First-principles data

Compound  Symmetry  Case  Theory  Remark  Result  measured
Mn6BGe2  P31m, trigonal  -  AM05  -  density of states within about 0.4 eV of the Fermi energy 0.858 states/eV per atom; spin polarisation near the Fermi level 8.59 %; maximum atom-resolved spin moment 2.827 μB  -
PtFe  Pmma, orthorhombic  -  DFT (r2SCAN)  -  unit-cell parameter a 4.331 Å; lattice constant b 2.730 Å; unit cell dimension c 4.690 Å  -
MoNbSe3Te  Pmn21, orthorhombic  -  rVV10  -  lowest Γ-point phonon frequency excluding acoustic modes (imaginary reported as negative) 17.97 1/cm  -
Ti4TaN4  I4/m  (100) surface, 10.0 Å film  r2SCAN+D3(BJ)-ATM+SOC  doubtful: it includes the strain energy of another functional's geometry  surface energy σ 2.74 J m⁻²  -
Pt3CoMn4  Pmmm, orthorhombic  -  PBEsol+DMFT  -  largest local d moment surviving at long times in the paramagnet 3.823 μB; largest instantaneous d-shell moment m_inst 3.940 μB  -
AlY3N  Cmcm, orthorhombic  -  DFT (r2SCAN)  -  atomic volume 22.1 Å3/atom  -
Ti2Ge  I4/mmm, tetragonal  tin-on-germanium substitution (Sn_{Ge}), on 1 of 10 sublattice sites  r2SCAN+SOC  -  density of states within about 0.4 eV of the Fermi energy 0.936 states/eV per atom  -
Mg2Zn2STe3  Pm  neutral Mg vacancy (next to 4 Te), 32-atom cell  DFT-PBEsol  doubtful: the moment doesn't fit the electron count, so bands are partly filled on this k-mesh  total spin magnetic moment of the cell 0.604 μB; maximum atom-resolved spin moment 0.088 μB  -
rhombohedral GaLaO3  -  cadmium-on-lanthanum substitution (Cd_{La}), on 1 of 8 sublattice sites  hybrid DFT (HSE06)  doubtful  total spin magnetic moment of the cell 1 μB  -
TaNO  C2/m, monoclinic  -  HSE06@PBE  -  calculated band gap E_g 3.55 eV  band gap = 2.03 eV (powder, optical)
(100)-oriented VCuK2S4 surface  Fddd, orthorhombic  5.3 Å slab  HSEsol  -  magnetization M 0.12 Bohr magnetons per atom  -
ordered Zr1.5Ti0.5V3Ir  R3m, rhombohedral  -  DFT (r2SCAN)  -  isotropic aggregate V_S 2.966 km s⁻¹; Debye temperature Θ_D from the average sound velocity 391.7 K  -
AuRu2Nb2  P4/mbm, tetragonal  neutral gold monovacancy (V_{Au}), 30-atom supercell  DFT (r2SCAN)  -  average outward movement of the atoms coordinating the defect site -0.004 Å; largest displacement magnitude among host-lattice atoms 0.174 Å  -
AlCo2Mn  P4/mmm, tetragonal  cadmium-on-aluminum substitution (Cd_{Al}), on 1 of 8 sublattice sites  DFT-PBEsol  -  density of states within about 0.4 eV of the Fermi energy 0.744 states/eV per atom; spin polarisation near the Fermi level 46.16 %; total spin magnetic moment of the cell 31.84 μB; maximum atom-resolved spin moment 2.774 μB  -
(110)-oriented AgPt surface  P4/nmm, tetragonal  3.9 Å slab  mBEEF  -  work function 5.18 eV  -
GaPd7As2  I4/mmm, tetragonal  -  DFT-PBEsol  -  heat of formation -0.44 eV per atom  -
(100)-oriented Ag2BaBSe4 surface  I-42m, tetragonal  6.8 Å slab  hybrid DFT (HSE06)  -  density of states within about 0.2 eV of the Fermi energy 0.276 states/eV per atom  -
HCrO2  Pc, monoclinic  manganese-on-chromium substitution (Mn_{Cr}), on 1 of 12 sublattice sites  DFT (r2SCAN)  -  total spin magnetic moment of the cell 1 μB; maximum atom-resolved spin moment 3.421 μB  -
PtSeTe  P-3m1, trigonal  neutral antisite selenium on the platinum sublattice (Se_{Pt}) (next to 3 Se and 3 Te), 36-atom supercell  r2SCAN+SOC  -  density of states within about 0.4 eV of the Fermi energy 0.333 states/eV per atom  -
CuAuF6  R-3, rhombohedral  -  DFT (r2SCAN)  -  unit-cell parameter a 5.263 Å; unit cell dimension c 13.78 Å; crystal density 5.645 g/cm3; mean nearest-neighbor separation 1.954 Å; minimum distance between any two atoms 1.946 Å  -
InSc6YN8  R3m, rhombohedral  neutral nitrogen monovacancy (V_{N}) (site 1 of 8), 48-atom supercell, elemental reference states  DFT (r2SCAN)  -  formation energy 3.77 eV  -
CrAgTeF2  P2/m, monoclinic  oxygen-on-fluorine substitution (O_{F}), on 1 of 12 sublattice sites  DFT-PBEsol  -  energy of substitution 1.03 eV  -
AlFe2Hf  P4/mmm, tetragonal  -  BEEF-vdW  -  bulk elastic modulus 164 GPa  -
Co4PdNi  P-6m2  (11-20) surface, 3.8 Å film  BEEF-vdW  -  magnetization M 1.41 Bohr magnetons per atom  -